First-principles data

Task: estimate the r²SCAN result for Bi4ZnLa2 (P-4m2).
Answer: E_f -0.77 eV atom⁻¹

Q: What does GGA-PBE give for BC2N (R3m)?
A: The calculated density is 3.45 g/cm³, the formation energy with respect to competing phases is 288 meV per atom and the atomization energy per atom is 7.15 eV atom⁻¹.

Q: What does DD-RSH-CAM give for β-NaFeO2-type magnesium silicon nitride?
A: The computed VBM–CBM gap is 6.45 eV.
In experiments on it, the band gap is 5.6 eV (wurtzite-type superstructure, orthorhombic, powder, X-ray absorption and emission spectroscopy).

Q: What does r2SCAN+rVV10 give for Cs3AgZn2As3 (P-62m)?
A: The calculated density is 5.19 g/cm³, the formation energy with respect to competing phases is 68 meV per atom, the atomization energy per atom is 2.47 eV atom⁻¹ and the D(EF) is 0.22 per eV per atom.